According to PBE+SOC, TaW6Mo (P2/m) (-1% biaxial strain in the (001) plane) has an average DOS within approximately ±0.2 eV of the Fermi level of 0.425 states/eV per atom.
At the DFT-PBEsol level, HfSnO4 (Cmmm) shows a lowest zone-center optical phonon frequency (negative if imaginary) of 119.2 cm^-1, a relative permittivity εr (electronic contribution, averaged over directions) of 4.522 and an orientationally averaged refractive index in the long-wavelength limit of 2.127.
At the EAM (force field) level, Co₃CuNi₄ (P2/m, No. 10) shows a lowest zone-center optical phonon frequency (negative if imaginary) of 133.5 cm^-1.
According to DFT-r2SCAN, a nanosheet of GeSb₂Se₂Te₂ (remark: doubtful) has a VBM depth below vacuum of 4.75 eV.
At the DFT-r2SCAN level, Ag₂AlCu (P6̄m2, No. 187) (4 GPa) shows a V/N of 14.9 Å^3/atom.
According to DFT-PBEsol, Al₂AsP (Pmn2₁, No. 31) (in the Ga₂PAs lattice) (remark: without LO-TO splitting) has an ω_max(Γ) of 427 cm^-1.
At the DFT-r2SCAN level, ScCu2InO4 (C2/m) (+2% biaxial strain in the (010) plane) shows a V/N of 13.6 Å^3/atom.
According to LDA+U, O₈Si₃Sn (C2, No. 5) has a V/N of 12.6 Å^3/atom.
According to PET-MAD-S 1.6 (machine-learned potential), chalcopyrite AgAlSe₂ (+3% (110) biaxial strain) has a lowest zone-center optical phonon frequency (negative if imaginary) of 33.06 cm^-1.
According to DFT-PBE, O₉Te₂V₂ (Fdd2, No. 43) has a calculated min. direct gap of 2.116 eV. Measurements on O9Te2V2 (Fdd2) find an optical gap of 2.0 eV (roughly, from the cutoff near 620 nm, at an unstated temperature, by optical transmission, on a single crystal).
According to DFT-PBE, FeSbTe₄ (P2/m, No. 10) (+3.6% shear deformation between [010] and [001]) has an average DOS within approximately ±0.2 eV of the Fermi level of 0.568 states/eV per atom.
According to PET-OMAD-S+D3(BJ) (machine-learned potential), AlGaPSb (R3m, No. 160) has a heat of formation of -0.21 eV atom⁻¹.
According to r²SCAN+rVV10, SnSi3C2Ge2 (P3m1) has an average DOS within approximately ±0.2 eV of the Fermi level of 0.174 states/eV per atom.
According to DFT (LDA), Ni6SbSe2 (I4mm) (on the lattice of Ni6SbTe2) has an average DOS within approximately ±0.2 eV of the Fermi level of 0.873 states/eV per atom.
According to GFN1-xTB (tight binding), cubic BN (4.5 GPa) has a V/N of 5.8 Å^3/atom. Measurements on BN (F-43m) at ambient pressure find a volume of 5.91 Å³/atom (diffraction).
According to DFT-PBEsol, GeNi₄Si₃ (Pm, No. 6) (uniaxial strain ε = +1.5% along [001]) has an average DOS within approximately ±0.2 eV of the Fermi level of 0.283 states/eV per atom.
At the PBE+D3(BJ) level, MoSe₄W (Pmmn, No. 59) (uniaxial strain ε = -1.5% along [001]) (remark: without LO-TO splitting) shows an ω_max(Γ) of 341 cm^-1.
According to DFT-PBE, MoP (P-6m2) has an average DOS within approximately ±0.2 eV of the Fermi level of 0.405 states/eV per atom and a Fermi velocity averaged over the Fermi surface of 6.009 10⁵ m/s.
According to PBE0@PBE, 2H-WSe2 (P63/mmc) has a calculated electronic band gap of 1.92 eV. Measurements on it find a band gap of 1.2 eV (2H).
According to vdW-DF-cx, MnFePt (I4mm) has an average DOS within approximately ±0.4 eV of the Fermi level of 1.142 states/eV per atom and a maximum local spin moment of 2.784 Bohr magnetons.
At the MACE-MPA-0 (machine-learned potential) level, Cu₅NiTi₄ (P4/mmm, No. 123) (remark: without LO-TO splitting) shows an ω_max(Γ) of 238 cm^-1.
At the LAK level, Au (Fm-3m) shows a B0 of 100 GPa. As measured, it has a bulk modulus of 171 GPa (fcc, 298 K, from elastic constants).
At the DFT-PBEsol level, Al₃AsPSb (P3m1, No. 156) (+0.75% shear deformation between [0001] and [112̄0]) shows a lowest zone-center optical phonon frequency (negative if imaginary) of 51.55 cm^-1.
According to DFT-PBE, Al₁₃Ge₄V₄ (F4̄3m, No. 216) has a heat of formation of -0.16 eV atom⁻¹.
At the DFT-PBEsol level, TaMo (Pm-3m) (+3.6% shear strain between [001] and [110]) shows a nearest-neighbor distance averaged over all atoms of 2.722 Å, a minimum first-shell coordination distance d_min of Mo of 2.722 Å and a longest Mo bond length in the first coordination shell of 2.816 Å.
According to GFN1-xTB (tight binding), AlGa₃N₄ (P3m1, No. 156) (uniaxial strain ε = -1.5% along [112̄0]) has a lowest zone-center optical phonon frequency (negative if imaginary) of 72.30 cm^-1.
At the SevenNet-l3i5 (machine-learned potential) level, Hf₂NiPtSi₂ (P2₁/m, No. 11) shows a heat of formation of -1.01 eV atom⁻¹.
According to DFT-PBEsol, BaO₆SrTi₂ (P4/mmm, No. 123) has a calculated electronic band gap of 1.80 eV. Experimentally, Ba0.5Sr0.5TiO3 (alloy, Pm-3m) has an optical gap of 3.96 eV (film).
At the DFT-PBE level, LaZn2Pt3 (Cmmm) (+0.8% uniaxial strain along [010]) (remark: doubtful: the k-mesh, or the interpolation on it, may be too coarse) shows an average DOS within approximately ±0.2 eV of the Fermi level of 0.527 states/eV per atom.
According to DFT-PBE, NaNdS2 (R-3m) (+1% biaxial strain in the (0001) plane, other dimensions held) has a nearest-neighbor distance averaged over all atoms of 2.884 Å, a minimum first-shell coordination distance d_min of Nd of 2.841 Å and a longest Nd bond length in the first coordination shell of 2.841 Å.
According to HSE06@PBE, Al₄P₃Sb (P4̄3m, No. 215) has a calculated electronic band gap of 1.19 eV.
At the DFT-PBE level, RhMn (Pm-3m) shows an average DOS within approximately ±0.2 eV of the Fermi level of 0.789 states/eV per atom, a degree of spin polarisation around EF of 77.54 % and a maximum local spin moment of 3.417 Bohr magnetons. When RhMn (tetragonal CuAu (L1_0) type, P4/mmm) is measured, the ordered moment is 2.3 μB (for Mn, 77 K, neutron diffraction).